Computed values

[DFT-HSE06] NaCaTmS3 [C2/m] (remark: 4f levels left out): computed VBM–CBM gap = 3.28 eV
[DFT-r2SCAN] Cu2HgSiTe4 [Pmn21]: ΔEf = -0.15 eV atom⁻¹
[DFT-r2SCAN] NiPt5H2 [P-3m1], no spin: volumetric mass density = 18.74 g/cm^3, E_coh per atom = 4.62 eV atom⁻¹, N(EF) = 1.051 per eV per atom
[r2SCAN with the gap of HSE06, with independent particles] chalcopyrite BeCN2 [I-42d]: maximum principal long-wavelength index of refraction = 2.11, oscillator energy in the single-oscillator model of refractive index dispersion = 12.6 eV
[DD-r2SCANH with spin-orbit coupling] As2SeS2 [C2/c]: computed VBM–CBM gap = 2.47 eV [experimental value: As2SeS2 (amorphous): optical gap = 1.79 eV (298 K, photon energy where absorption coefficient is about 8 cm-1, optical transmission)]
[optB86b-vdW] PoTe2 [P-3m1]: volumetric mass density = 7.47 g/cm^3, energy relative to the most stable decomposition products = -4 meV atom⁻¹, N(EF) = 0.01 per eV per atom
[the Boltzmann equation for a metal (on r2SCAN's electron-phonon coupling, with PBEsol's spin-orbit correction)] Sc2SbTe [R-3m], spin-orbit: if heavy: phonon contribution to the electrical resistivity at 300 K = 24.60 uOhm cm, minimum over directions of the phonon-limited resistivity ρ at 300 K (r2SCAN, with SOC correction if any) = 23.43 uOhm cm, resistivity anisotropy ρ_max/ρ_min (r2SCAN, with any spin-orbit correction) = 1.17, r2SCAN electron mean free path at 300 K, including any spin-orbit correction = 7.1 nm, electron Drude lifetime τD at T = 300 K from r2SCAN, with spin–orbit correction if any = 12.1 fs, r2SCAN square-wire resistivity ρ (w = 8 nm, T = 300 K, any SOC correction included) = 45.0 uOhm cm
[r2SCAN+U] TlPbCo2GeO4(PO4) [P2_1]: incompressibility = 42 GPa
[r2SCAN+rVV10] Cs3VTe4 [P2_13]: ΔEf = -0.96 eV atom⁻¹
[DFT-r2SCAN] vaterite calcium carbonate (C2 model): cell volume per atom = 12.5 A^3/atom [experimental value: volume = 12.37 Å³/atom (diffraction)]
[DFT-r2SCAN] BaOs2Si2 [Fddd]: ΔEf = -0.54 eV atom⁻¹
[DFT-r2SCAN] Sc2Mg7N [P-3m1]: net spin moment = 0.00 μB per atom
[Boltzmann transport at a constant relaxation time (r2SCAN's bands fitted to HSE06's, with spin-orbit coupling)] K2Pd [I4/mmm]: complexity factor (p-type, 10²⁰ carriers/cm³, 600 K) = 1.6
[isotropic Eliashberg theory in r2SCAN] V3B7 [P6/m], spin-orbit: if heavy: Tc (isotropic Migdal–Eliashberg) = 0.0 K
[DFT-r2SCAN] NaCaPbInSe4 [Imma], (110) surface: ionization potential (IP) = 5.17 eV
[r2SCAN+rVV10] Li7MgCu4Ge3Si [R3m]: incompressibility = 71 GPa
[DFT-HSE06] cubic ceric oxide: ΔEf = -3.47 eV atom⁻¹ [experimental value: formation enthalpy = -258.8 kcal/mol (cerianite)]
[DFT-r2SCAN] SrCaTe2 [R-3m]: volumetric mass density = 4.54 g/cm^3, energy relative to the most stable decomposition products = 7 meV atom⁻¹, E_coh per atom = 4.08 eV atom⁻¹
[Boltzmann equation in r2SCAN+D4] ordered Ga0.5Al0.5SiSe [P-3m1], temperature: 300: lattice thermal conductivity (κxx + κyy + κzz)/3 at 300 K (r2SCAN, BTE) = 19.22 W/mK, lowest directional κL at 300 K (r2SCAN, phonon BTE) = 0.94 W/mK, ratio of the largest to the smallest principal lattice thermal conductivity at 300 K in r2SCAN with van der Waals interactions = 30.2, mean relative phonon linewidth at 300 K (dispersion-corrected r2SCAN) = 0.5 %, coherence fraction κC/(κP + κC) at 300 K from r2SCAN BTE calculations = 0.33 %
[r2SCAN, with independent particles] LiIr2Ga2Sn [P63/mmc]: extinction coefficient κ of the film at a wavelength of 193 nm = 1.85, optical constant n of the film at a wavelength of 193 nm = 1.94, layer thickness d (OD = 3, λ = 193 nm) = 57 nm
[r2SCAN+rVV10] wurtzite beryllium telluride: volumetric mass density = 5.06 g/cm^3, E_coh per atom = 3.65 eV atom⁻¹ [experimental value: BeTe (F-43m): cohesive energy = 661 kJ/mol (heats of formation); BeTe (zincblende, F-43m): density = 5.1 g/cm³]
[r2SCAN+D4] SbBrF2 [P2_1/c]: cell volume per atom = 24.3 A^3/atom
[AMSET without the carriers' screening of phonons (r2SCAN's bands fitted to HSE06's, with spin-orbit coupling)] ScGeSbTe4 [Pnma]: ratio of POP to total scattering rate for holes in the pristine crystal at T = 900 K = 91 %, p-type power factor anisotropy at 900 K (AMSET, best-axis peak over worst-axis value at the same doping) = 39.5, AMSET best-axis power factor S²σ at optimal hole doping at 900 K = 13.8 μW/(cm K²), hole conductivity σp from AMSET (10¹⁹ holes/cm³, 900 K) = 11 S/cm, AMSET carrier mobility at a p-type doping level of 10¹⁹ cm⁻³ and T = 900 K = 5 cm² V⁻¹ s⁻¹
[r2SCAN+rVV10] ordered Cs2CdGe0.5Si0.5Te4 [P-42m], (110) surface: ionization potential (IP) = 3.18 eV